Simulation summary

| Compound | Space group | System | experiment | Functional | Remark | Result |
|---|---|---|---|---|---|---|
| LiBaB<sub>3</sub>S<sub>6</sub> | Cc | +3% biaxial (001) strain at constant perpendicular cell length | - | DFT-PBE | doubtful | electron effective mass 1.71 m0 |
| 2H-CuAlO<sub>2</sub> | P6<sub>3</sub>/mmc | +2% (0001) biaxial strain | - | DFT-PBEsol | doubtful | average in-plane normal stress (+ tensile, − compressive) 6.327 GPa |
| HfTi<sub>2</sub>TaO<sub>8</sub> | Cmmm | - | - | DFT-PBE | - | calculated band-gap energy 0.00 eV |
| Ge<sub>2</sub>SSe | R-3m | - | - | DFT (LDA) | doubtful: it includes the strain energy of another functional's geometry | formation energy -0.29 eV/atom |
| beta-SnSe | Cmcm | - | SnSe (Pnma): density 6.2 g/cm³ | rev-vdW-DF2 | - | a 4.264 Å; b-axis length 11.76 Å; c-axis length 4.273 Å; density 6.129 g/cm³; mean nearest-neighbour (NN) spacing 2.741 Å; minimum first-shell coordination distance d<sub>min</sub> of Sn 2.741 Å |
| Hf<sub>2</sub>VPtSi<sub>4</sub> | Pm | uniaxially strained by -1% along [100] | - | DFT-r2SCAN | - | calculated band-gap energy 0.00 eV |
| ZrSSe | - | sheet | - | DFT-PBE | - | calculated band-gap energy 0.73 eV |
| Pt6SiGe2 | P-6 | - | - | DFT-PBEsol | - | density 16.64 g/cm³; mean nearest-neighbour (NN) spacing 2.460 Å; a 6.661 Å; c-axis length 3.491 Å; mean first-shell distance ⟨R⟩ for the Pt site 2.702 Å |
| Ga6PNAs3Sb | Cm | - | - | DFT-PBE | - | a 17.13 Å; b-axis length 3.955 Å; c-axis length 7.937 Å; density 5.141 g/cm³; mean nearest-neighbour (NN) spacing 2.326 Å; cell angle beta (conventional cell) 103.3 deg |
| wurtzite InN | P6<sub>3</sub>mc | - | volume 15.39 Å³/atom (diffraction) | DFT-PBE | - | volume per atom 16.0 A^3/atom |
| MgAl<sub>2</sub>ZrO<sub>6</sub> | Imm2 | - | - | PW91 | doubtful | electron effective mass 2.21 m0 |
| WCrO6 | Pm | - | - | PBE+D3(BJ) | - | electron effective mass 1.73 m0 |
| Pb2SnS2Se | Imm2 | +2% uniaxial strain along [100], other dimensions held | - | DFT (LDA) | - | E<sub>strained</sub> − E<sub>unstrained</sub> 3.217 meV atom⁻¹; axial stress under uniaxial loading (tensile positive) 2.045 GPa |
| Ga5PAs4 | I-4 | -0.75% biaxial strain in the (001) plane | - | GFN1-xTB (tight binding) | - | E<sub>strained</sub> − E<sub>unstrained</sub> 0.750 meV atom⁻¹; average in-plane normal stress (+ tensile, − compressive) -0.681 GPa |
| MoAsBr | R3m | - | - | GW (G0W0@PBE) | - | calculated band-gap energy 0.70 eV |
| GeSnSTe | R3m | - | - | DFT-PBE | - | electron effective mass 0.27 m0 |
| HfTi<sub>2</sub>N<sub>3</sub> | P2/m | - | - | PBE+SOC | - | volume per atom 10.4 A^3/atom |
| γ-CuI | F-43m | - | volume 29.08 Å³/atom (diffraction) | PBEsol+D3(BJ) | - | volume per atom 25.3 A^3/atom |
| MnFe<sub>2</sub>Pd<sub>9</sub> | P4/mmm | - | - | DFT-PBE | - | DOS near E<sub>F</sub> (about ±0.4 eV) 0.867 states/eV per atom; DOS spin polarization near E<sub>F</sub> -32.50 %; largest atomic spin magnetic moment 3.828 μB |
| fcc Al | - | - | - | DFT (LDA) | - | total density of states (TDOS) at E<sub>F</sub> 0.420 states/eV per atom; average v<sub>F</sub> 14.46 10⁵ m/s |
| Mn<sub>2</sub>NiGaN | P4/mmm | - | - | PET-OMat-S (machine-learned potential) | - | volume per atom 11.0 A^3/atom |
| 2H-NbSe<sub>2</sub> | - | - | - | DFT-r2SCAN | - | DOS near E<sub>F</sub> (about ±0.2 eV) 0.877 states/eV per atom |
| C15 HfCo<sub>2</sub> | - | uniaxially strained by +2% along [001] | unstrained HfCo2 (Fd-3m): volume 13.68 Å³/atom (diffraction) | PET-OMat-S (machine-learned potential) | - | volume per atom 13.6 A^3/atom |
| In<sub>4</sub>AlN<sub>5</sub> | C2/m | +1% (001) biaxial strain | - | GFN1-xTB (tight binding) | - | E<sub>strained</sub> − E<sub>unstrained</sub> 2.057 meV atom⁻¹; average in-plane normal stress (+ tensile, − compressive) 2.325 GPa |
| LiTiCo<sub>6</sub>C<sub>2</sub> | P4/mmm | - | - | DFT-PBEsol | - | magnetic moment 0.11 Bohr magnetons per atom |
| calcite-type ScBO<sub>3</sub> | - | +1% (11-20) biaxial strain | unstrained ScBO3 (R-3c): a = 4.759, c = 15.321 Å; unstrained ScBO3 (calcite type, R-3c): density 3.45 g/cm³ | DFT-PBE | - | a 4.829 Å; c-axis length 15.62 Å; density 3.304 g/cm³; mean nearest-neighbour (NN) spacing 1.542 Å; minimum first-shell coordination distance d<sub>min</sub> of B 1.389 Å; first-shell B bond distance (max.) 1.391 Å |
| InPt | Pm-3m | constrained to the InRh lattice | - | DFT-PBEsol | - | DOS near E<sub>F</sub> (about ±0.2 eV) 0.334 states/eV per atom; average v<sub>F</sub> 10.51 10⁵ m/s |
| W<sub>2</sub>S<sub>3</sub>Se | - | free-standing 2D crystal, constrained to the Re<sub>2</sub>S<sub>3</sub>Se lattice | - | RPBE | - | calculated band-gap energy 1.77 eV |
| Ca<sub>3</sub>SiS | P3m1 | pressurized to 2 GPa | - | DFT-PBEsol | - | calculated E<sub>g</sub> (direct) 0.674 eV |
| NaTl<sub>3</sub> | Pm-3m | - | - | DFT-PBEsol | - | density 9.763 g/cm³; mean nearest-neighbour (NN) spacing 3.369 Å; a 4.765 Å; Tl-site bond length averaged over the 12 nearest neighbours 3.369 Å |
| MnSiSb<sub>2</sub> | P3m1 | +1.5% (0001) biaxial strain | - | DFT-PBEsol | - | magnetic moment 0.87 Bohr magnetons per atom |
| TaWS<sub>4</sub> | - | free-standing 2D crystal, strained -3% along both in-plane axes | - | DFT (LDA) | - | DOS near E<sub>F</sub> (about ±0.2 eV) 0.534 states/eV per atom; E<sub>strained</sub> − E<sub>unstrained</sub> 30.76 meV atom⁻¹; avg. in-plane σ<sub>2D</sub> (tension > 0) -5.625 N/m |